Computed values

Formula  Symmetry  Case  measured  Theory  Remark  Result
Mo<sub>2</sub>Al<sub>2</sub>CN<sub>3</sub>  P3m1  -  -  DFT-PBE  -  density of electronic states g(E) within roughly 0.2 eV on either side of the Fermi level 0.330 states/eV per atom
GeSiN<sub>2</sub>  P3m1  -  -  PBE+D3(BJ)  -  volume 13.2 Å3/atom
InGa5N6  P3m1  +3% biaxial strain in the (0001) plane  -  PBEsol+D3(BJ)  -  calculated band gap E<sub>g</sub> 0.80 eV
MgZnO<sub>2</sub>  P3m1  P3m1 order with 50% unlike pairs  -  MACE-MPA-0 (machine-learned potential)  -  energy difference ΔE with respect to the P3m1 arrangement having 33% dissimilar-atom pairs -2.574 meV atom⁻¹
TaNb<sub>2</sub>C<sub>3</sub>  C2/m  -  -  PET-OMat-S (machine-learned potential)  -  G<sub>H</sub> 132.9 GPa; E<sub>Hill</sub> 345.0 GPa; isotropic Poisson ratio (VRH) 0.298; isotropic aggregate V<sub>P</sub> 6.854 km/s; polycrystalline transverse sound velocity 3.677 km/s; Debye temperature from elastic wave velocities 544.1 K
W<sub>3</sub>MoFe<sub>8</sub>  P3m1  -2% biaxial strain in the (10-10) plane  -  DFT-PBE  doubtful  unit-cell parameter c 7.623 Å; mass per unit volume 12.71 g cm⁻³; mean nearest-neighbour distance 2.407 Å; d<sub>min</sub>(Fe–first shell) 2.226 Å; d<sub>max</sub> from Fe to its first coordination shell 2.405 Å; ε<sub>zz</sub> (z normal to the (10-10) plane) 1.495 %
monoclinic CaC<sub>2</sub>-II  -  -  -  DFT-PBEsol  -  calculated min. direct gap 2.423 eV
HfSi<sub>4</sub>C<sub>5</sub>  P3m1  -  -  PET-MAD-S 1.6 (machine-learned potential)  -  volume 11.4 Å3/atom
wurtzite InN  P63mc  -  Vickers hardness = 11.2 GPa, Debye temperature = 660 K (wurtzite, calorimetric, calorimetry); InN (P63mc): C44 = 55 GPa (film, grazing-incidence inelastic x-ray scattering)  r2SCAN+rVV10  -  C44 49.79 GPa; isotropic Poisson ratio (VRH) 0.327; empirically estimated Vickers hardness 8.396 GPa; isotropic aggregate V<sub>P</sub> 5.605 km/s; polycrystalline transverse sound velocity 2.841 km/s; Debye temperature from elastic wave velocities 380.0 K
La<sub>2</sub>CuAl  P4/mmm  -  -  DFT-PBE  without LO-TO splitting  highest Γ-point phonon frequency 213 cm⁻¹
MoNbTi<sub>2</sub>O<sub>8</sub>  C2/m  -  -  LDA+U  -  density of electronic states g(E) within roughly 0.4 eV on either side of the Fermi level 0.222 states/eV per atom; spin polarization P close to the Fermi level 21.83 %; maximum local spin moment 1.930 μ_B
CaCrCl<sub>5</sub>  C2/c  -  -  DFT-PBEsol  doubtful  electron effective mass m* 1.26 mₑ
fluorite-type MgF<sub>2</sub>  Fm-3m  -  MgF2 (P42/mnm): band gap = 12.4 eV (reflectance)  DFT-PBEsol  -  calculated min. direct gap 6.927 eV
MnP-type NiSi  Pnma  -  volume = 12.10 Å³/atom (diffraction)  WC  -  volume 11.9 Å3/atom
T′-La2PdO4  I4/mmm  at 4 GPa  La2PdO4 (I4/mmm) at ambient pressure: a = 4.055, c = 12.62 Å (diffraction), density = 7.177 g/cm³ (powder, X-ray)  DFT (r2SCAN)  -  lattice constant a 4.038 Å; unit-cell parameter c 12.38 Å; mass per unit volume 7.373 g cm⁻³; mean nearest-neighbour distance 2.219 Å; d<sub>min</sub>(La–first shell) 2.368 Å; d<sub>max</sub> from La to its first coordination shell 2.368 Å
Zn3P2O8  C2/c  +2.4% uniaxial strain along [001], other dimensions held  -  DFT-PBE  -  strain-induced change in total energy 1.163 meV atom⁻¹; uniaxial stress (tension positive) 1.544 GPa